DFT results

Ba2YInTe5 (Cmc21)
functional: HSE06@PBE
computed E_gap: 1.35 eV
experiment: band gap 1.36 eV (powder, diffuse reflectance)

tetragonal ordered Zr0.25Ti0.75O2 (P-4m2), at 8 GPa
functional: GFN1-xTB (tight binding)
m_e*: 1.09 m_0

orthorhombic RuPtPdNi (Pmmm)
functional: PBEsol
DOS near E_F (about ±0.2 eV): 1.510 states/eV per atom
mean carrier speed at the Fermi energy: 3.018 10⁵ m/s

hexagonal BP (P63/mmc), -0.5% uniaxial strain along [1-100]
functional: vdW-DF-cx
atomic volume: 15.7 Å³/atom
experiment: unstrained BP (F-43m): volume 11.77 Å³/atom (diffraction)